Computed values

With DFT-PBE, we obtain for orthorhombic Er2Ir3Si5 [No. 72] a volume of 16.6 Å³ per atom.
With DFT-PBE, we obtain for hexagonal MgV2B6 [No. 191] a volume of 8.2 Å³ per atom.
Calculations on rhombohedral Mg2Ru4SnSb [No. 166] with DFT-r2SCAN yield a volume of 15.4 Å³ per atom.
With DFT-r2SCAN, we obtain for monoclinic strontium dibromide [No. 11] a volume of 34.8 Å³ per atom. As measured, SrBr2 (P4/n) has a volume of 32.08 Å³/atom (diffraction).
Calculations on CrMnAs [R-3m] with DFT-r2SCAN yield a volume of 17.7 Å³ per atom.
Calculations on orthorhombic K4CuO2I2 [No. 72] with DFT-r2SCAN yield a volume of 29.9 Å³ per atom.
Calculations on rhombohedral ScNiAl6 [No. 166] with DFT-r2SCAN yield a volume of 18.2 Å³ per atom.
With r²SCAN+D4, we obtain for triclinic S2O7I3Cl3 [No. 1] a volume of 24.1 Å³ per atom.
Calculations on gamma-CuI [F-43m] with r²SCAN+rVV10 yield a volume of 26.7 Å³ per atom. Experimentally, CuI (F-43m) has a volume of 27.74 Å³/atom (diffraction).
Calculations on trigonal Zr2O [No. 149] with DFT-r2SCAN yield a volume of 16.0 Å³ per atom.
Calculations on orthorhombic Rb2AgCl3 [No. 62] with HSEsol yield a volume of 29.8 Å³ per atom.
Calculations on orthorhombic Pd3Ga [No. 62] with DFT-PBE yield a volume of 15.2 Å³ per atom.
Calculations on orthorhombic RbLiGd2S4 [No. 63] with r²SCAN+rVV10 yield a volume of 24.2 Å³ per atom.
With r²SCAN+rVV10, we obtain for Ba3P14 [P-1] a volume of 25.9 Å³ per atom. Experiment gives Ba3P14 (P21/c) a volume of 24.94 Å³/atom (diffraction).
With r²SCAN+U, we obtain for triclinic CuMnTeO6 [No. 1] a volume of 11.5 Å³ per atom.
Calculations on SrFeO2Cl [Pnna] with DFT-r2SCAN yield a volume of 16.8 Å³ per atom.
With DFT-PBE, we obtain for orthorhombic TiCrB3 [No. 63] a volume of 8.5 Å³ per atom.
Calculations on Ti6AlSn [P-6m2] with DFT-PBE yield a volume of 17.4 Å³ per atom.
With r²SCAN+D4, we obtain for triclinic (SO2)(SOF2) [No. 2] a volume of 17.1 Å³ per atom.
Calculations on PHCl2 [P-1] with r²SCAN+D4 yield a volume of 22.7 Å³ per atom.
With r²SCAN+U, we obtain for KLiMn2O5 [P1] a volume of 12.4 Å³ per atom.
With r²SCAN+U, we obtain for tetragonal CaYMoO4 [No. 91] a volume of 14.6 Å³ per atom.
Calculations on monoclinic LuCrOSe2 [No. 12] with DFT-r2SCAN yield a volume of 17.2 Å³ per atom.
With DFT-PBE, we obtain for cubic AgCr2Te4 [No. 227] a volume of 27.2 Å³ per atom. Measurements on AgCr2Te4 (Fd-3m) find a volume of 26.25 Å³/atom (diffraction).